Simulation summary

orthorhombic CsTmZnTe3 in Cmcm, No. 63
functional: LAK
atomic volume: 37.6 Å³/atom
lab value: volume 34.86 Å³/atom (153 K, diffraction)